tetragonal Cu2FeTiS4 [P-4m2]; DFT-r2SCAN; volume 18.7 Å³ per atom
tetragonal Hf2Pd [I4/mcm]; DFT-PBE; volume 19.9 Å³ per atom; vs measured: Hf2Pd (I4/mmm): volume = 19.48 Å³/atom (diffraction)
KFe2F6 [P-31c]; r²SCAN+U; volume 15.8 Å³ per atom
tetragonal Gd4Te7 [P-4m2]; r²SCAN+rVV10; volume 30.6 Å³ per atom
hexagonal CsCl [P-6m2]; r²SCAN+rVV10; volume 41.4 Å³ per atom; vs measured: CsCl (Pm-3m): volume = 34.84 Å³/atom (diffraction)
monoclinic MnSeO3 [C2/m]; r²SCAN+U; volume 15.2 Å³ per atom; vs measured: MnSeO3 (P21/c): volume = 14.76 Å³/atom (293 K, diffraction)
Te [Cmmm]; DFT-PBE; volume 32.7 Å³ per atom; vs measured: Te (P3121): volume = 33.99 Å³/atom (diffraction)
tetragonal CsLaCe2Br10 [I4/mmm]; r²SCAN+U; volume 33.1 Å³ per atom
rhombohedral KTl5S3 [R3]; r²SCAN+rVV10; volume 30.6 Å³ per atom
tetragonal KBa2GdSe4 [I4/mmm]; r²SCAN+rVV10; volume 32.7 Å³ per atom
orthorhombic RbHg2 [Imma]; DFT-r2SCAN; volume 34.8 Å³ per atom
tetragonal Ba2SrMoO6 [I4/m]; DFT-HSE06; volume 15.6 Å³ per atom
tetragonal ZnSiP2 [P-4m2]; HSEsol; volume 18.6 Å³ per atom
hexagonal CaCu2Ga [P63/mmc]; DFT-r2SCAN; volume 18.8 Å³ per atom
AuO [P21/c]; DFT-r2SCAN; volume 14.8 Å³ per atom
monoclinic Sc3IrC4 [C2/m]; DFT-r2SCAN; volume 11.6 Å³ per atom; vs measured: volume = 11.57 Å³/atom (diffraction)
ε-Au3In; DFT-r2SCAN; volume 18.4 Å³ per atom; vs measured: volume = 17.98 Å³/atom (diffraction)
KSrCl3 [Pnma]; r²SCAN+rVV10; volume 30.9 Å³ per atom
tetragonal Li3TiCl6 [P4/nmm]; DFT-r2SCAN; volume 20.2 Å³ per atom
tetragonal Li2YSi2 [P4/mmm]; DFT-PBE; volume 18.5 Å³ per atom
rhombohedral NaOH [R3m]; r²SCAN+D3; volume 9.6 Å³ per atom; vs measured: NaOH (P21/m): volume = 10.98 Å³/atom (diffraction)
rhombohedral Li3Cr3S4I4 [R3m]; DFT-r2SCAN; volume 23.9 Å³ per atom
tetragonal Pt2MnSi [I4/mmm]; DFT-r2SCAN; volume 14.3 Å³ per atom
trigonal NiMnS2 [P3m1]; DFT-r2SCAN; volume 16.0 Å³ per atom
trigonal YGaTe2 [P-3m1]; r²SCAN+D4; volume 31.7 Å³ per atom
chalcopyrite ZnGeSb2 [I-42d]; DFT-r2SCAN; volume 28.4 Å³ per atom
cubic KNaNiH6 [F-43m]; DFT-PBE; volume 12.4 Å³ per atom
rhombohedral CaGa2As2 [R-3m]; HSEsol; volume 22.4 Å³ per atom
monoclinic Sm4MnNi3Si4 [Pm]; DFT (LDA); volume 16.4 Å³ per atom
hexagonal YPdAs [P63mc]; DFT-r2SCAN; volume 19.9 Å³ per atom
tetragonal Tl2BaSiS4 [I-42m]; DFT-PBE; volume 28.0 Å³ per atom
Pb2CuF6 [P21/c]; r²SCAN+rVV10; volume 13.6 Å³ per atom